Rb2PtC2 [P-3m1] by GGA-PBE => a-axis length 5.476 Å, cell length c 5.234 Å, ρ_calc 4.764 g/cm3, mean nearest-neighbour distance 2.189 Å, average distance between Pt and its 2 nearest neighbours 1.979 Å [expt.: a = 5.369, c = 5.224 Å (diffraction)]
yttrium indium aluminum nitride YInAl4N6 [No. 8] by r²SCAN => a-axis length 5.694 Å, unit-cell parameter b 9.940 Å, cell length c 5.145 Å, ρ_calc 4.513 g/cm3, mean nearest-neighbour distance 1.939 Å, average distance between In and its 4 nearest neighbours 2.195 Å